Calculated properties

galena (PbS)
functional: evGW@r²SCAN
calculated band gap: 0.89 eV
experiment: band gap 0.42 eV (NaCl type, 300 K, direct)

CdHgC2N4 (R-3m), 1 + 1 superlattice
functional: DD-PBE0+SOC
calculated band gap: 2.93 eV

monoclinic Ga2TeSSe (Cc)
functional: sX-LDA
calculated band gap: 2.16 eV

orthorhombic NbCrB3 (Amm2), superlattice period 1 + 1
functional: DFT (r2SCAN)
calculated band gap: 0.00 eV

monoclinic Cu2AlGaO4 (P2/m), superlattice period 1 + 1
functional: AM05
calculated band gap: 1.49 eV
experiment: CuAl0.5Ga0.5O2 (alloy, R-3m): band gap 2.84 eV (optical absorption)

orthorhombic AgSbSe (Pnma)
functional: DFT (r2SCAN)
calculated band gap: 0.15 eV

trigonal K6OS2 (P-3m1)
functional: hybrid DFT (HSE06)
calculated band gap: 3.06 eV

monoclinic MnFe3Co3Pt (Pm), superlattice period 2 + 2
functional: DFT (PBEsol)
calculated band gap: 0.00 eV

orthorhombic NbCoSi (Pnma)
functional: DFT (PBEsol)
calculated band gap: 0.00 eV

ZnHg2TeSe2 (Cmc21)
functional: PBEsol+D3
calculated band gap: 0.00 eV

monoclinic ordered InAs0.5P0.5 (Cm)
functional: DFT (r2SCAN)
calculated band gap: 0.58 eV

orthorhombic YTaO4 (Cmc21)
functional: DFT (PBEsol)
calculated band gap: 3.59 eV
experiment: YTaO4 (phase not stated): optical gap 5.1 eV (undoped, absorption and luminescence spectra)

monoclinic Ir3SiGe (P2/m), superlattice period 1 + 1
functional: hybrid DFT (HSE06)
calculated band gap: 0.00 eV

monoclinic Ta5Ru (C2/m)
functional: SCAN+rVV10
calculated band gap: 0.00 eV

LiTlBr4 (C2/m)
functional: HSE06+D3(BJ)
calculated band gap: 2.35 eV

rhombohedral Ti2Ru3Sb2 (R3m)
functional: hybrid DFT (HSE06)
calculated band gap: 1.13 eV